DFT results

TlSbS$_{2}$ in R$\bar{3}$m by PET-OMat-S (machine-learned potential) → cell volume per atom 26.3 Å³ per atom [experiment: TlSbS2 (P-1): volume = 26.66 Å³/atom (diffraction)]
Na$_{2}$CoGaO$_{4}$ in P$\bar{3}$m1 by DFT (LDA) → cell volume per atom 9.5 Å³ per atom
CaMn2B2O6 in I4/mcm by PBE+U → cell volume per atom 12.6 Å³ per atom
Ta$_{3}$NbO$_{10}$ in Pm, biaxial ε$_{∥}$ = -0.8%, (001) plane by PET-MAD-S 1.6 (machine-learned potential) → cell volume per atom 13.7 Å³ per atom
SnGe$_{3}$ in P6$_{3}$mc, biaxial ε$_{∥}$ = +0.5%, (0001) plane by DFT-r2SCAN → cell volume per atom 26.0 Å³ per atom
MgNiO$_{2}$ in C2/m, biaxial ε$_{∥}$ = +1.5%, (001) plane by DFT-PBE (remark: doubtful) → cell volume per atom 9.6 Å³ per atom
MgScGaO4 in R3m, -1.6% biaxial strain in the (0001) plane by PET-OMAD-S (machine-learned potential) → cell volume per atom 11.1 Å³ per atom
Ge$_{3}$SiO$_{8}$ in Cmmm, biaxial ε$_{∥}$ = +1.5%, (100) plane by PET-OMat-S (machine-learned potential) → cell volume per atom 9.5 Å³ per atom
LaTaO4 in Cmc21 by PET-MAD-S 1.6 (machine-learned potential) → cell volume per atom 13.6 Å³ per atom [experiment: volume = 13.72 Å³/atom (diffraction)]
NaCdSb in Pnma by DFT-PBEsol → cell volume per atom 26.3 Å³ per atom
MgZrO$_{3}$ in I4/mcm by DFT (LDA) → cell volume per atom 12.1 Å³ per atom
Cd$_{2}$SeTe in C2 by PET-OMAD-S (machine-learned potential) → cell volume per atom 31.1 Å³ per atom